Simulation summary

[PBEsol] Al2B3As5(11-20) surface in R3m, slab thickness = 5.4 Å: electron affinity (EA) = 4.5 eV
[HSE06@PBE] ZrHf2S6 in C2/m, free-standing 2D crystal, number of layers: 2: electron affinity (EA) = 4.9 eV
[PBE] Pb6SSe2Te3(0 1 0) surface in C2/m, slab thickness = 13.2 Å: electron affinity (EA) = 3.9 eV
[PBE] PbSn2S3(10-10) surface in P-3m1, slab thickness = 7.2 Å: electron affinity (EA) = 4.4 eV
[PBEsol+D3(BJ)] NaI, (110)-oriented slab, roughly 11 Å in thickness, outermost Na sites occupied by Rb: electron affinity (EA) = 0.5 eV
[PBE] Cd3S2Se in P3m1, (11-20) surface, 8.5 Å film: electron affinity (EA) = 4.4 eV
[PBE] BN in P-6m2, free-standing 2D crystal, number of layers: 5: electron affinity (EA) = 1.4 eV [measured: BN (cubic, F-43m): electron affinity = -0.3 eV]
[HSE06@PBE] SnCO4(1 0 0) surface in I-4, slab thickness = 7.3 Å: electron affinity (EA) = 5.2 eV
[PBEsol] ordered In0.5Ga0.5P0.5Sb0.5(11-20) surface in R3m, slab thickness = 4.3 Å: electron affinity (EA) = 3.6 eV
[SCAN] Al2Se3(0 1 0) surface in Cc, slab thickness = 6.7 Å: electron affinity (EA) = 3.6 eV
[PBE] wurtzite GaN(10-10) surface in P6_3mc, slab thickness = 11.0 Å: electron affinity (EA) = 4.0 eV [measured: electron affinity = 4.06 eV ((10-10) face, scanning tunnelling spectroscopy in vacuum)]
[LDA] ordered In0.5Ga0.5Se0.5Te0.5, free-standing 2D crystal (remark: doubtful): electron affinity (EA) = 4.2 eV
[PBEsol+D3] SnZnSe2 in R3m, sheet, 1 layer (remark: doubtful): electron affinity (EA) = 3.9 eV
[PW91] SnSi2(11-20) surface in P3m1, d_slab = 6.2 Å, hydrogen termination: electron affinity (EA) = 3.4 eV
[HSE06@PBE] vacancy-ordered double perovskite ZrCs2I6(1 1 1) surface, slab thickness = 6.7 Å: electron affinity (EA) = 3.0 eV
[PBE+D3(BJ)] Al2CTe(11-20) surface in R3m, slab thickness = 9.1 Å: electron affinity (EA) = 3.9 eV
[PBE+D3] 2H-SnS2, free-standing 2D crystal, number of layers: 1: electron affinity (EA) = 5.2 eV [measured: SnS2 (P-3m1): electron affinity = 4.16 eV (single crystal, 300 K, slight surface contamination, possible band bending, XPS and IPES)]
[HSE06@PBE] Cs2SiF6(1 1 0) surface in Fm-3m, slab thickness = 9.4 Å: electron affinity (EA) = 1.2 eV
[PBEsol] LaSi2NbO8 in I-4m2, (100) surface, 10.3 Å film: electron affinity (EA) = 4.5 eV
[PBEsol+D3(BJ)] CdCl2 in R-3m, sheet, 2 layers: electron affinity (EA) = 4.4 eV
[r2SCAN] hexagonal Na3Sb in P63/mmc, (0001) surface, 9.5 Å film: electron affinity (EA) = 1.8 eV [measured: Na3Sb (hexagonal, P63/mmc): electron affinity = 2.5 eV (n-type)]
[rev-vdW-DF2] BiSnSbTe4 in R3m, free-standing 2D crystal, number of layers: 2 (remark: doubtful): electron affinity (EA) = 4.5 eV
[r2SCAN+rVV10] MnSb2F12 in P-1, sheet, 2 layers: electron affinity (EA) = 5.8 eV
[r2SCAN] HfSSe, sheet (remark: doubtful): electron affinity (EA) = 4.9 eV
[LDA] 2H-WTe2 in P6_3/mmc, free-standing 2D crystal, number of layers: 4: electron affinity (EA) = 4.0 eV
[PBEsol+D3(BJ)] ordered GaSe0.5S0.5 in R3m, free-standing 2D crystal, number of layers: 2 (remark: doubtful): electron affinity (EA) = 4.0 eV
[PBE] orthorhombic tridymite (SiO2) in C2221, (110) surface, 4.4 Å film: electron affinity (EA) = 3.0 eV [measured: SiO2 (amorphous): electron affinity = 0.9 eV (300 K, approximate)]
[r2SCAN] In3Ga3Se4S2, sheet (remark: doubtful): electron affinity (EA) = 4.0 eV
[HSE06] In2SbBi, (11-20) film, about 7 Å thick ({110} on the underlying cubic axes), with P for the outermost Bi: electron affinity (EA) = 4.2 eV
[r2SCAN+D4] wurtzite LiCl(11-20) surface, slab thickness = 5.9 Å: electron affinity (EA) = 1.2 eV
[HSE06] hexagonal BiNa3(0001) surface in P6_3/mmc, slab thickness = 4.8 Å: electron affinity (EA) = 2.4 eV
[LDA] ordered AlP0.5As0.5(11-20) surface in P3m1, slab thickness = 4.0 Å: electron affinity (EA) = 3.9 eV